With r2SCAN, we obtain for LiAsCl6 (space group No. 148) a density of 2.704 g/cm³, a mean distance to the nearest neighbour of 2.312 Å, a lattice constant a of 6.130 Å, a lattice constant c of 16.68 Å and a mean distance from the Cl site to its first shell of neighbours of 2.268 Å. With PET-OMAD-S (machine-learned potential), we obtain for LiZnP (space group F-43m) a longitudinal speed of sound in a polycrystal of 6.109 km/s, a transverse speed of sound in a polycrystal of 3.795 km/s and an elastic Debye temperature of 502.8 K. Experimentally, unstrained InP (F-43m) has a volume of 25.03 Å³/atom (diffraction). With MACE-MPA-0 (machine-learned potential), we obtain for zinc-blende InP (space group F-43m) (+1.5% biaxial strain in the (111) plane) a volume of 27.2 Å³ per atom. Experimentally, Rh (Fm-3m) has a C44 of 184 GPa (fcc, 300 K), a Poisson's ratio of 0.26 (fcc, 298 K, annealed), a longitudinal speed of sound of 6.194 km/s (298 K), a transverse speed of sound of 3465 m/s (polycrystal, 293 K) and a Debye temperature of 478 K (from the low-temperature heat capacity, on a sample of 99.98% purity). With LDA, we obtain for fcc Rh an elastic constant C44 of 221.0 GPa, a Poisson's ratio (Hill average) of 0.260, a longitudinal speed of sound in a polycrystal of 6.607 km/s, a transverse speed of sound in a polycrystal of 3.763 km/s and an elastic Debye temperature of 526.6 K. Calculations on zinc-blende AlP (space group F-43m) (-3% biaxial strain in the (001) plane) with PET-MAD-S 1.6 (machine-learned potential) yield an energy relative to the unstrained cell of 15.58 meV/atom and a mean in-plane stress, positive in tension of -4.233 GPa. With PBEsol, we obtain for Cr3Si-type Mo3Si a bulk modulus of 269 GPa. Calculations on Sc2AlN3 (space group No. 164) with PBEsol yield a volume of 10.2 Å³ per atom. In the lab, Ta2Si (I4/mcm) shows a formation enthalpy of -126 kJ/mol (298 K). With PBE, we obtain for Ta2Si (space group No. 164) a formation energy of 0.00 eV per atom. Calculations on TiWN (space group No. 156) with PET-MAD-S 1.6 (machine-learned potential) yield a bulk modulus of 271 GPa. With PET-OMAD-S (machine-learned potential), we obtain for Sc4Ni3PdSb4 (space group No. 215) a shear modulus (Hill average) of 57.01 GPa, a Young's modulus (Hill average) of 144.8 GPa, a highest zone-centre vibration of the computed cell of 256.9 cm⁻¹, an energy of mixing from ScNiSb and ScPdSb in the F-43m structure of 6.615 meV/atom, a Poisson's ratio (Hill average) of 0.270 and a longitudinal speed of sound in a polycrystal of 5.110 km/s. Experiment gives unstrained ZrW2 (Fd-3m) a volume of 18.51 Å³/atom (diffraction). With EAM (force field), we obtain for C15 ZrW2 ((110) in-plane biaxial strain of +0.5%) a volume of 18.6 Å³ per atom. Calculations on fcc Cu ((001) in-plane biaxial strain of +2.25%) with SevenNet-l3i5 (machine-learned potential) yield an energy relative to the unstrained cell of 3.225 meV/atom and a mean in-plane stress, positive in tension of 1.785 GPa. Experimentally, unstrained MgO (Fm-3m) has a volume of 9.33 Å³/atom (298 K, diffraction). Calculations on B1 MgO ((001) in-plane biaxial strain of -1%) with MACE-MPA-0 (machine-learned potential) yield a volume of 9.5 Å³ per atom. Calculations on half-Heusler ZrCoAs with PBEsol yield a bulk modulus of 168 GPa. With PBEsol, we obtain for TiTaN2 (space group P-6m2) a density of 10.77 g/cm³, a mean distance to the nearest neighbour of 2.146 Å, a lattice constant a of 2.935 Å, a lattice constant c of 5.306 Å and a mean distance from the Ti site to its 6 nearest neighbours of 2.141 Å. Experiment gives Cs2AgBiCl6 (Fm-3m) at ambient pressure a volume of 31.43 Å³/atom (293 K, diffraction). With SevenNet-l3i5 (machine-learned potential), we obtain for Cs2AgBiCl6 double perovskite (space group No. 225) (at 4 gigapascals) a volume of 29.1 Å³ per atom. With MACE-MPA-0 (machine-learned potential), we obtain for NbSiC2 (space group No. 156) a bulk modulus of 136 GPa. Calculations on antiperovskite Ti3InC with PBEsol yield a phonon-limited resistivity at 300 K of 40.3 μΩ cm. Calculations on Ga2Al2P3As (space group No. 156) with PBEsol yield a density of 3.593 g/cm³, a mean distance to the nearest neighbour of 2.375 Å, a lattice constant a of 3.881 Å, a lattice constant c of 12.80 Å and a mean distance from the Ga site to its 4 nearest neighbours of 2.371 Å. Calculations on TiTaNbC3 (space group I4mm) with PET-OMat-S (machine-learned potential) yield a lowest optical phonon at the zone centre (negative if imaginary) of 154.5 cm⁻¹. With PBEsol, we obtain for YAlN2 (space group No. 156) a lattice constant a of 3.460 Å, a lattice constant c of 5.439 Å, a density of 4.239 g/cm³, a mean distance to the nearest neighbour of 1.978 Å, a shortest distance from Y to its first shell of neighbours of 2.140 Å and a longest distance from Y to its first shell of neighbours of 2.328 Å. As measured, MgB2 (P6/mmm) has a plasma energy of 6.3 eV (roughly, along c, from the spectral weight below 1.7 eV, at room temperature, by ellipsometry and reflectivity, on a single crystal) and a plasma energy of 6.3 eV (in the basal plane, 295 K, ellipsometry and reflectivity). Calculations on hexagonal MgB2 with r2SCAN yield an elastic constant C13 of 37.49 GPa, an elastic constant C33 of 276.1 GPa, a Drude plasma energy (mean over directions) of 7.094 eV, a Drude plasma energy (in the basal plane) of 7.213 eV, a Drude plasma energy (along c) of 6.849 eV and a resistivity times mean free path, ρλ (mean over directions) of 9.324 10⁻¹⁶ Ω m². With HSE03, we obtain for YScIn2N4 (space group P4mm) a calculated smallest direct gap of 1.522 eV. With PBEsol, we obtain for CaLi (space group No. 221) a density of 1.277 g/cm³, a mean distance to the nearest neighbour of 3.412 Å, a lattice constant a of 3.939 Å and a mean distance from the Li site to its 8 nearest neighbours of 3.412 Å.